{"formula": "AlCoHfRu", "sg": "F-43m, no. 216", "xc": "rev-vdW-DF2", "density of states within about 0.4 eV of the Fermi energy [states/eV per atom]": 0.229}
{"formula": "AgInSTe", "sg": "I212121, no. 24", "case": "substitutional Pb impurity at the In site, 1 in every 8 substituted", "xc": "r2SCAN", "substitution energy [eV]": 1.22}
{"formula": "Ag8Ti", "sg": "I4/mmm, no. 139", "xc": "r2SCAN", "remark": "doubtful", "density of states within about 0.4 eV of the Fermi energy [states/eV per atom]": 0.542}
{"formula": "EuI2", "sg": "Pnma, no. 62", "xc": "HISS", "calculated Eg [eV]": 3.68}
{"formula": "BiO3Sc", "sg": "Pnma, no. 62", "xc": "PET-OMAD-S (machine-learned potential)", "average volume per atom [A^3/atom]": 12.9, "measured": "BiO3Sc (C2): volume = 13.73 Å³/atom (diffraction)"}
{"formula": "GeNi3Rh4", "sg": "I4/mmm, no. 139", "xc": "PBEsol", "cell length a [Å]": 3.809, "length of lattice vector c [Å]": 13.69, "ρ_calc [g/cm³]": 11.04, "average distance from each atom to its closest neighbor [Å]": 2.546, "average bond length from Ge to its 12 closest atoms [Å]": 2.607}
{"formula": "FeSc4Te", "sg": "C2/c, no. 15", "case": "(001) slab, 10.1-Å-thick slab", "xc": "HSE06", "density of states within about 0.2 eV of the Fermi energy [states/eV per atom]": 0.634}
{"formula": "Au5Ga2PdSr2", "sg": "P4mm, no. 99", "xc": "LDA", "remark": "doubtful: it includes the strain energy of another functional's geometry", "heat of formation [eV atom⁻¹]": -0.56}
{"formula": "AlPt5Zn2", "sg": "Pbam, no. 55", "case": "(100) slab, 10.8-Å-thick slab", "xc": "HSE06", "density of states within about 0.2 eV of the Fermi energy [states/eV per atom]": 0.323}
{"formula": "Cu4Ge2HgMnTe8", "sg": "Amm2, no. 38", "xc": "PBEsol", "heat of formation [eV atom⁻¹]": -0.06}
{"formula": "ordered Sn0.5Ge0.5Se", "case": "substitutional Bi impurity at the Se site (next to 2 Ge and 1 Sn) in a sheet, 1 in every 16 substituted", "xc": "LDA", "remark": "doubtful: it includes the strain energy of another functional's geometry", "substitution energy [eV]": 1.35}
{"formula": "Ag2AlGaTe4", "sg": "Pc", "xc": "LDA", "density of states within about 0.4 eV of the Fermi energy [states/eV per atom]": 0.144}
{"formula": "Ga4BiSb3S8", "sg": "R-3m", "xc": "LDA", "remark": "doubtful: it includes the strain energy of another functional's geometry", "GaBiS2–GaSbS2 mixing energy (R-3m endmembers as reference) [meV per atom]": 0.845}
{"formula": "MgPt2Si2Sr", "sg": "P-3m1, no. 164", "case": "neutral native Mg interstitial, 54-atom supercell, referenced to the pure elements", "xc": "PET-OMAD-S (machine-learned potential)", "ΔEf [eV]": 1.97}
{"formula": "Ca6ZnAl", "sg": "I4/mmm", "case": "(100) surface, 7.9 Å film", "xc": "r2SCAN+rVV10", "work function φ [eV]": 3.04}
{"formula": "MnPt2Ta", "sg": "I4/mmm, no. 139", "case": "substitutional Nb impurity at the Ta site, 1 in every 9 substituted", "xc": "PBEsol", "density of states within about 0.4 eV of the Fermi energy [states/eV per atom]": 0.616, "spin polarisation in the vicinity of the Fermi level [%]": -19.05, "total magnetization of the cell [μ_B]": 24.34, "largest single-site spin moment (m_max) [μ_B]": 2.871}
{"formula": "MoSe7TeW3", "sg": "Pm, no. 6", "case": "neutral Te on the Se site (site 6 of 7), 24-atom supercell, referenced to the pure elements", "xc": "OFR2", "remark": "doubtful: it includes the strain energy of another functional's geometry", "ΔEf [eV]": 0.79}
{"formula": "Nb2Tl5S4Br9", "sg": "C2/m", "case": "Cd substituting for Tl (6-fold site), 1 in 10", "xc": "rev-vdW-DF2", "calculated maximum bandgap in the neighbourhood of the Fermi energy [eV]": 1.461, "calculated ε(lowest unoccupied) − ε(highest occupied) [eV]": 0.000}
{"formula": "NiZnAs", "sg": "P4/nmm", "case": "(001) surface, 16.6 Å film", "xc": "LDA", "remark": "doubtful: it includes the strain energy of another functional's geometry", "surface energy per unit area [J m-2]": 1.13}
{"formula": "ScAsS", "sg": "P4/nmm", "case": "(100) surface, 10.9 Å film", "xc": "HISS", "electron affinity [eV]": 4.23}
{"formula": "Co3HgZn2Zr3", "sg": "Amm2, no. 38", "xc": "WC", "net spin moment [μ_B/atom]": 0.03}
{"formula": "VTc", "sg": "Pm-3m", "case": "(110) surface, 4.2 Å film", "xc": "HSE12s", "work function φ [eV]": 4.56}
{"formula": "ZrCuSiAs-type AsLaOZn", "case": "substitutional Cu impurity at the Zn site, 1 in every 8 substituted", "xc": "HSE06", "calculated ε(lowest unoccupied) − ε(highest occupied) [eV]": 0.000}
{"formula": "BaAg2Sn2", "sg": "I4/mmm", "xc": "r2SCAN+SOC", "density of states within about 0.2 eV of the Fermi energy [states/eV per atom]": 0.353}
{"formula": "Ir2LaZr2", "sg": "I4/mmm, no. 139", "xc": "r2SCAN-L", "density of states within about 0.4 eV of the Fermi energy [states/eV per atom]": 0.780}
{"formula": "Al5Co6Ta", "sg": "Cmmm, no. 65", "xc": "MACE-MPA-0 (machine-learned potential)", "compression modulus [GPa]": 204}
{"formula": "MgPdF6", "sg": "R-3", "xc": "r2SCAN+D3(BJ)-ATM", "average volume per atom [A^3/atom]": 11.8, "measured": "volume = 12.06 Å³/atom (diffraction)"}
{"formula": "FePtPd2Ni4", "sg": "Pmmm", "case": "Au substituting for Ni (next to 4 Ni, 4 Pd and 4 Pt), 1 in 16", "xc": "PBEsol", "cell length a [Å]": 3.614, "b [Å]": 3.722, "length of lattice vector c [Å]": 7.426, "doped-site bond distance d_avg, averaged over the 12 nearest neighbours [Å]": 2.699, "relative change in mean atomic volume [%]": 1.824}
{"formula": "Zr8Ga4B3C", "sg": "R-3m", "xc": "HISS", "remark": "doubtful: it includes the strain energy of another functional's geometry", "Zr2GaC–Zr2GaB mixing energy (R-3m endmembers as reference) [meV per atom]": -2.594}
{"formula": "AgBaSn", "sg": "P4/nmm, no. 129", "case": "(100) slab, 7.3-Å-thick slab", "xc": "r2SCAN+SOC", "work function φ [eV]": 2.85}
{"formula": "Ag4CuIn", "sg": "P3m1, no. 156", "case": "(11-20) slab, 7.3-Å-thick slab", "xc": "AM05", "work function φ [eV]": 3.99}
{"formula": "MoZn4Zr", "sg": "F-43m, no. 216", "case": "substitutional Mn impurity at the Mo site, 1 in every 4 substituted", "xc": "LDA", "remark": "doubtful", "total magnetization of the cell [μ_B]": 2.719}